[r2SCAN+rVV10] Rb2PaTiTe6 in Fm-3m: volume per atom = 36.2 Å³ per atom
[r2SCAN+U+rVV10] AgFe(SeO3)2 in R-3: total magnetic moment per atom = 0.00 μB/atom
[r²SCAN] Ti5Si2O in Immm: site magnetic moment (max.) = 0.39 μB, μ_0M_s = 0.00 T, Fermi-level spin polarization magnitude = 0.00 %, energy of the lowest non-ferromagnetic order relative to the ferromagnetic state = -6 meV per magnetic atom
[r²SCAN] Cr2Ga3Si in P4/mmm: ΔHf = 0.05 eV atom⁻¹
[r²SCAN] CuGa2Si2N5 in P21: total magnetic moment per atom = 0.00 μB/atom
[HSE06] ZrSeS2 in P21/m: calculated bandgap = 1.28 eV
[HSE06 fit to orders] TiBO3 in C2/c, transition: Curie: Weiss temperature θ from exchange constants fitted to HSE06 spin-configuration energies = 9 K
[r2SCAN+U] NaCe2Cl6 in P42/m: E(lowest non-altermagnetic order) − E(lowest altermagnetic order) = -0.4 meV per magnetic atom
[r²SCAN] Mg2SiO4 in P4/nmm: total magnetic moment per atom = 0.00 μB/atom
[r2SCAN+rVV10] BiPd2ZrS6 in Pm: theoretical density = 5.37 g/cm^3, energy above the lowest-energy combination of other phases = 72 meV per atom, crystal binding energy relative to isolated atoms = 4.37 eV atom⁻¹
[derived from a Pourbaix diagram (r2SCAN, with tabulated energies of ions and oxides)] safflorite (CoAs2) in Pnnm: maximum aqueous decomposition free energy per cobalt atom between −0.2 and 0.2 V at pH 0 = 1.4 eV
[r²SCAN] Mn6ZnGeN2 in Pmmn: volume per atom = 12.4 Å³ per atom
[r2SCAN+rVV10] CoMo3Te4 in P-1: total magnetic moment per atom = 0.00 μB/atom
[r²SCAN] MnGa2 in P4/mmm: site magnetic moment (max.) = 3.45 μB, μ_0M_s = 0.00 T, Fermi-level spin polarization magnitude = 0.00 %, energy of the lowest non-ferromagnetic order relative to the ferromagnetic state = -5.7 meV per magnetic atom
[r²SCAN] NbAuSn2 in R-3m: volume per atom = 20.7 Å³ per atom
[r²SCAN] Mn7C in P2/m: site magnetic moment (max.) = 4.08 μB, μ_0M_s = 0.05 T, Fermi-level spin polarization magnitude = 0.00 %
[r2SCAN+rVV10] Li2TlBi in Fm-3m: ΔHf = -0.41 eV atom⁻¹
[r²SCAN] antifluorite Rb2O: relative energy of the rutile phase = 60 meV per atom
[r2SCAN+U] Pt2CrTiO6 in P-1: Fermi-level spin polarization magnitude = 5 %, energy of the lowest non-ferromagnetic order relative to the ferromagnetic state = -47 meV per magnetic atom
[r²SCAN] GaV2O6 in P21/c: total magnetic moment per atom = 0.11 μB/atom
[r2SCAN+rVV10] Co2GaTaS6 in I41/amd: site magnetic moment (max.) = 0.72 μB, μ_0M_s = 0.09 T, Fermi-level spin polarization magnitude = 80 %, energy of the lowest non-ferromagnetic order relative to the ferromagnetic state = 10 meV per magnetic atom
[r²SCAN] RhO in R-3m: ΔHf = -0.64 eV atom⁻¹ [experiment: RhO (phase not stated): formation enthalpy = -21.7 kcal/mol (298 K)]
[HSE06] RaBaSiO4 in Pnma: calculated minimum direct band gap = 6.16 eV
[HSE06] CaAl24O36 in Amm2: total magnetic moment per atom = 0.00 μB/atom